Simulation summary

- SrPbNF (space group R3m): SevenNet-0 (machine-learned potential) (remark: doubtful: it relaxed to a cell whose proportions differ from the given one's by over 8%) bulk modulus B 16 GPa
- Mo<sub>6</sub>BaS<sub>8</sub> Chevrel phase, under biaxial strain of +0.8% in the (0001) plane: GGA-PBEsol strain-induced change in total energy 0.932 meV/atom, mean in-plane stress σ<sub>∥</sub> (positive = tensile) 0.994 GPa
- Al<sub>2</sub>Ag<sub>3</sub>Ni<sub>3</sub> (space group Pmm2), under biaxial strain of -1% in the (001) plane: PET-OMat-S (machine-learned potential) mean atomic volume 14.1 Å3/atom
- MoW<sub>2</sub>O<sub>9</sub> (space group Cmmm), ε_[001] = -0.75%, uniaxial: GGA-PBEsol strain-induced change in total energy 1.668 meV/atom, applied uniaxial stress (σ > 0 for tension) -4.424 GPa
- TaSi<sub>3</sub>C<sub>4</sub> (space group P3m1), ε_[11-20] = +0.8%, uniaxial: PET-OMat-S (machine-learned potential) mean atomic volume 11.5 Å3/atom
- MnFe2CoB2 (space group Cmm2): SevenNet-l3i5 (machine-learned potential) lowest optical phonon frequency at Γ (imaginary shown as negative) 82.70 cm⁻¹
- tetragonal lead titanate, ε_[001] = -1.5%, uniaxial: GGA-PBE a-axis lattice constant 3.853 Å, c-axis lattice parameter 4.689 Å, ρ<sub>calc</sub> 7.230 g/cm3, average nearest-neighbor distance ⟨d<sub>NN</sub>⟩ 1.994 Å, minimum first-shell distance around Ti 1.748 Å, maximum first-shell bond length around titanium 1.748 Å [experiment: unstrained PbTiO3 (perovskite, P4mm): density = 8.014 g/cm³ (from unit-cell volume); unstrained PbTiO3 (tetragonal perovskite, P4mm): a = 3.89, c = 4.13 Å (300 K, diffraction)]
- BiCdO<sub>2</sub>Cl (space group P2<sub>1</sub>/m), +1% strain along [001], no Poisson relaxation: PBE+D3(BJ) average nearest-neighbor distance ⟨d<sub>NN</sub>⟩ 2.265 Å, minimum first-shell distance around Cl 2.540 Å, maximum first-shell bond length around chlorine 2.540 Å
- Al<sub>4</sub>Ni<sub>3</sub>Co (space group P4/mmm), under biaxial strain of -0.75% in the (001) plane: GGA-PBEsol mean atomic volume 11.6 Å3/atom
- L12 Ni<sub>3</sub>Fe (space group Pm-3m): GGA-PBEsol DOS(E<sub>F</sub>) 0.765 states/eV per atom, Fermi velocity averaged over the Fermi surface 2.818 10⁵ m/s, spin polarization near E<sub>F</sub> -59.36 %, maximum site-projected spin moment 2.828 μB [experiment: ordered moment = 3.1 μB (single crystal, for Fe, 300 K, atomically ordered, neutron scattering)]
- tetragonal perovskite barium titanate, under biaxial strain of +1.5% in the (100) plane: GW (G₀W₀@LDA) calculated energy gap 3.42 eV [experiment: unstrained BaTiO3 (tetragonal, P4mm): band gap = 3.2 eV (approximate)]
- SiGe<sub>5</sub>P<sub>8</sub> (space group Pm): GGA-PBEsol formation energy 0.20 eV per atom
- VTaO<sub>5</sub> (space group P2<sub>1</sub>/m), under biaxial strain of +1.5% in the (010) plane: r²SCAN a-axis lattice constant 3.976 Å, lattice parameter b 3.681 Å, c-axis lattice parameter 12.59 Å, ρ<sub>calc</sub> 5.624 g/cm3, average nearest-neighbor distance ⟨d<sub>NN</sub>⟩ 1.790 Å, minimum first-shell distance around Ta 1.839 Å
- ZnMgO<sub>2</sub> (space group P-4m2): r²SCAN mean atomic volume 11.8 Å3/atom
- ZrGe<sub>3</sub>O<sub>8</sub> (space group P2/c), P2/c configuration, 50% heteroatomic pairs: rigid-ion Morse (force field) total energy with respect to the C222-ordered phase 19.89 meV/atom
- Ba2HfZrO6 (space group R-3m), on the lattice of Pb2HfZrO6: PBE0 calculated energy gap 5.62 eV
- TaTiC<sub>2</sub> (space group R-3m): rSCAN DOS within ~0.2 eV of E<sub>F</sub> 0.280 states/eV per atom, Fermi velocity averaged over the Fermi surface 7.149 10⁵ m/s
- CuLaS<sub>2</sub> (space group P2<sub>1</sub>/c): GGA-PBE CBM effective mass 0.50 m_0
- indium suboxide (space group Pn-3m): GGA-PBE DOS within ~0.2 eV of E<sub>F</sub> 0.514 states/eV per atom
- Ni<sub>4</sub>Ti<sub>4</sub>GeSi<sub>3</sub> (space group Pm), pressure: 16 GPa: r²SCAN DOS within ~0.4 eV of E<sub>F</sub> 0.406 states/eV per atom
- B<sub>3</sub>V<sub>3</sub>N<sub>8</sub> (space group P-6): GGA-PBEsol mean atomic volume 9.6 Å3/atom
- Ba2TiSnO6 (space group P4/mmm), -1.6% biaxial strain in the (100) plane: GGA-PBEsol (remark: doubtful) CBM effective mass 0.65 m_0
- SD-Li<sub>2</sub>PNO<sub>2</sub>: GGA-PBE CBM effective mass 0.59 m_0
- platinum dialuminide (space group I4/mmm): GGA-PBE elastic constant C<sub>13</sub> 85.51 GPa, elastic constant C<sub>33</sub> 342.4 GPa, elastic constant C<sub>44</sub> 92.12 GPa, VRH Poisson's ratio 0.359
- C (space group Fd-3m), +1.2% biaxial strain in the (001) plane: SCC-DFTB (tight binding) (remark: without LO-TO splitting) ω<sub>max</sub>(Γ) 1361 cm⁻¹ [experiment: unstrained C (diamond, Fd-3m): highest zone-centre phonon = 1332 cm⁻¹ (single crystal, T2g, Raman)]
- cristobalite-type BAsO4 (space group I-4): r²SCAN calculated energy gap 5.52 eV
- SiPb (space group Pm-3m): GGA-PBEsol formation energy 0.52 eV per atom
- C2Si3 (space group Imm2): r²SCAN ρ<sub>calc</sub> 3.029 g/cm3, average nearest-neighbor distance ⟨d<sub>NN</sub>⟩ 1.939 Å, a-axis lattice constant 2.998 Å, lattice parameter b 3.107 Å, c-axis lattice parameter 25.49 Å, average nearest-neighbor distance at the 4-coordinate C site 1.851 Å
- Sn<sub>2</sub>Cu<sub>3</sub>Ni<sub>3</sub> (space group Pm): LAK (remark: doubtful: it includes the strain energy of another functional's geometry) formation energy 0.03 eV per atom
- HgCdK<sub>2</sub>Cl<sub>6</sub> (space group P4/mmm): GGA-PBE formation energy -1.57 eV per atom
- NiPtCoRu (space group Pmmm): GGA-PBE (remark: without LO-TO splitting) ω<sub>max</sub>(Γ) 237 cm⁻¹
- Al<sub>2</sub>PAs (space group P3m1), +3% strain along [0001], no Poisson relaxation: r²SCAN+D3(BJ) directionally averaged hole effective mass (harmonic mean) 0.379 m_0